Calculations on Sr4CdS5 [No. 139] with SevenNet-l3i5+D3(BJ) (machine-learned potential) yield a shear modulus (VRH average) of 29.25 GPa, a VRH Young's modulus of 74.58 GPa, an elastic modulus C11 of 91.97 GPa, an elastic modulus C12 of 46.73 GPa, an elastic modulus C13 of 25.55 GPa and an elastic modulus C33 of 117.2 GPa.

Calculations on K2Na2STe [No. 99] with PET-OMat-S (machine-learned potential) yield a shear modulus (VRH average) of 10.72 GPa, a VRH Young's modulus of 27.08 GPa, an elastic modulus C11 of 36.03 GPa, an elastic modulus C12 of 5.57 GPa, an elastic modulus C13 of 14.05 GPa and an elastic modulus C33 of 32.71 GPa.

With PET-OMat-S (machine-learned potential), we obtain for Sr8RuIr3 [Pm-3m] a shear modulus (VRH average) of 14.66 GPa, a VRH Young's modulus of 38.63 GPa, a maximum zone-centre vibrational frequency of the computational cell of 152.1 1/cm, a Poisson's ratio (Voigt–Reuss–Hill average) of 0.318, a longitudinal wave speed c_L in a polycrystal of 3.037 km s⁻¹ and a transverse wave speed c_T in a polycrystalline solid of 1.570 km s⁻¹.

Calculations on CuGaGe [No. 216] with PET-OMAD-S (machine-learned potential) yield a shear modulus (VRH average) of 21.20 GPa, a VRH Young's modulus of 58.70 GPa, an elastic modulus C11 of 110.5 GPa, an elastic modulus C12 of 72.05 GPa, an elastic modulus C44 of 22.62 GPa and a Poisson's ratio (Voigt–Reuss–Hill average) of 0.385.

Calculations on HfO2 [P42/nmc] (at 7.5 GPa) with GGA-PBEsol yield a shear modulus (VRH average) of 100.8 GPa, a VRH Young's modulus of 265.9 GPa, an elastic modulus C11 of 449.1 GPa, an elastic modulus C12 of 275.7 GPa and an elastic modulus C13 of 97.54 GPa. Measurements on HfO2 (P21/c) at ambient pressure find a shear modulus of 109.2 GPa (powder, sonic resonance at room temperature). Measurements on HfO2 (monoclinic, P21/c) at ambient pressure find a Young's modulus of 240 GPa (298 K).

Calculations on RbY2CsS4 [No. 187] with PET-OMAD-S (machine-learned potential) yield a shear modulus (VRH average) of 27.98 GPa, a VRH Young's modulus of 69.36 GPa, an elastic modulus C11 of 81.10 GPa, an elastic modulus C12 of 25.51 GPa, an elastic modulus C13 of 25.53 GPa and an elastic modulus C33 of 83.59 GPa.

With PET-OMAD-S (machine-learned potential), we obtain for Ga4S4TeSe [No. 44] a shear modulus (VRH average) of 20.90 GPa, a VRH Young's modulus of 49.94 GPa, a maximum zone-centre vibrational frequency of the computational cell of 376.5 1/cm, a mixing enthalpy with respect to I41md Ga2S2Te and I41md Ga2S2Se of 0.583 meV atom⁻¹, a Poisson's ratio (Voigt–Reuss–Hill average) of 0.195 and a longitudinal wave speed c_L in a polycrystal of 3.665 km s⁻¹.

With PET-MAD-S 1.6 (machine-learned potential), we obtain for MgTaIr2 [Pmmm] a shear modulus (VRH average) of 82.94 GPa, a VRH Young's modulus of 211.8 GPa, a Poisson's ratio (Voigt–Reuss–Hill average) of 0.277, a longitudinal wave speed c_L in a polycrystal of 4.140 km s⁻¹, a transverse wave speed c_T in a polycrystalline solid of 2.301 km s⁻¹ and a Debye temperature Θ_D from the average sound velocity of 305.2 K.